Computed values

Ni2AuSn [Fm-3m] by LDA → density of states N(E) averaged over approximately EF ± 0.2 eV 0.496 states/eV per atom, average electron speed at the Fermi level 7.063 10⁵ m/s, polycrystalline shear modulus in the Voigt-Reuss-Hill approximation 32.67 GPa, aggregate Young's modulus Y (VRH) 92.69 GPa, c11 199.9 GPa, c12 184.9 GPa
WMoTe4, sheet, -1% biaxial strain in its plane by Stillinger-Weber (force field) → lowest zone-centre optic mode frequency (negative when imaginary) 88.01 cm^-1
Cd3SeTe2 [Imm2], at 8 GPa by PET-MAD-S 1.6 (machine-learned potential) → mean atomic volume 28.7 Å³ per atom
ordered MoS1.5Se0.5 [P21/m] by PBE+D3(BJ) → energy relative to the Pmm2 ordering -0.314 meV per atom
AlTaO4 [P-4m2] by PBE → mean atomic volume 10.0 Å³ per atom; vs measured: AlTaO4 (C2/m): volume 11.73 Å³/atom (diffraction)
InAlO3 [R3c] by PW91 → ΔEf -2.27 eV per atom
SnC [P63mc] by GW (G₀W₀@PBE) → calculated direct gap Eg,dir 1.364 eV
VO2F [P4/mmm] by LDA (VWN) → density of states N(E) averaged over approximately EF ± 0.2 eV 0.296 states/eV per atom, average electron speed at the Fermi level 3.087 10⁵ m/s
HfZrO4 [P21/m] by PET-OMat-S (machine-learned potential) → mean atomic volume 11.4 Å³ per atom
ZrMo3N4 [Cmmm] by PET-OMat-S (machine-learned potential) → polycrystalline shear modulus in the Voigt-Reuss-Hill approximation 68.45 GPa, aggregate Young's modulus Y (VRH) 190.3 GPa, Poisson's ratio from the Hill-averaged bulk and shear moduli 0.390, polycrystalline P-wave velocity 6.672 km s⁻¹, polycrystalline transverse sound velocity 2.829 km s⁻¹, Debye temperature (elastic) 434.0 K
LiPt2 [Fd-3m] by PBE (remark: doubtful) → density of states N(E) averaged over approximately EF ± 0.2 eV 0.399 states/eV per atom
In3Ga2AlAs6 [Cm] by PBE → unit-cell edge length a 15.63 Å, lattice constant b 4.202 Å, unit-cell parameter c 10.06 Å, ρ 5.014 g/cm3, mean nearest-neighbour (NN) spacing 2.534 Å, lattice angle β of the conventional cell 105.8 °
ordered K0.5Na0.5Cl [P-3m1], +1.5% biaxial strain in the (0001) plane, other dimensions held by PBE → harmonic average of the effective mass of holes over crystal directions 1.614 m₀, E_strained − E_unstrained 1.192 meV per atom, average in-plane normal stress (+ tensile, − compressive) 0.641 GPa
Ba4BiAs [Cmcm] by PBE → density of states N(E) averaged over approximately EF ± 0.4 eV 0.611 states/eV per atom
NaCl-type ZnTe by PBE+D3(BJ) → ΔEf -0.17 eV per atom; vs measured: ZnTe (F-43m): formation enthalpy -28.1 kcal/mol (298 K)
ordered In0.75Ga0.25N [Pm], +2% biaxial strain in the (001) plane, other dimensions held by r2SCAN → calculated direct gap Eg,dir 0.200 eV
tetragonal HfO2 by GW (G₀W₀@PBE) → calculated direct gap Eg,dir 6.450 eV; vs measured: HfO2 (phase not stated): smallest direct gap 5.9 eV
Hf2Ti3O10 [R-3m], at 5 GPa by PBE → volume strain εV -1.944 %
ScTaO4 [P-4m2] by PET-OMat-S (machine-learned potential) → mean atomic volume 10.8 Å³ per atom
ordered Ga0.5Al0.5N [P3m1] by LDA → calculated direct gap Eg,dir 2.555 eV
PdAu3Sn [P3m1], -2.25% biaxial strain in the (0001) plane by PW91 → density of states N(E) averaged over approximately EF ± 0.2 eV 0.432 states/eV per atom
LiCuMnO2 [Pnma] by PBE+U → net spin moment 1.00 Bohr magnetons per atom
MoReTe4 [P-6m2] by PBEsol → density of states N(E) averaged over approximately EF ± 0.2 eV 0.607 states/eV per atom, spin polarisation in the vicinity of the Fermi level 17.88 %, largest atomic spin magnetic moment 0.359 μ_B
zincblende ZnSe by PET-OMat-S+D3(BJ) (machine-learned potential) → bulk modulus 63 GPa; vs measured: bulk modulus 64.57 GPa
tetragonal SnF2 by LDA → harmonic average of the effective mass of holes over crystal directions 1.840 m₀
Si2CGe [Cm], -2.4% biaxial strain in the (010) plane by PET-OMat-S (machine-learned potential) → E_strained − E_unstrained 14.09 meV per atom, average in-plane normal stress (+ tensile, − compressive) -6.411 GPa
Ga5PAs4 [Cm] by GFN1-xTB (tight binding) → mean atomic volume 23.7 Å³ per atom
ZrTi3Si2Ge2 [Pmm2] by PBE (remark: doubtful: it includes the strain energy of another functional's geometry) → ΔEf -0.48 eV per atom
simple cubic Ge [Pm-3m] by PBE+D3(BJ) → calculated band-gap energy 0.00 eV
Ga3PAs2 [Imm2] by GFN1-xTB (tight binding) → mean atomic volume 23.5 Å³ per atom
wurtzite CdTe [P63mc], +1.6% biaxial strain in the (0001) plane, other dimensions held by PBEsol → mean nearest-neighbour (NN) spacing 2.829 Å, shortest center-to-vertex distance in the Cd coordination polyhedron 2.829 Å, distance from Cd to its farthest first-shell neighbor 2.833 Å
Al2AsSb [P4/mmm], at 1 GPa by r2SCAN (remark: doubtful) → average electron speed at the Fermi level 6.125 10⁵ m/s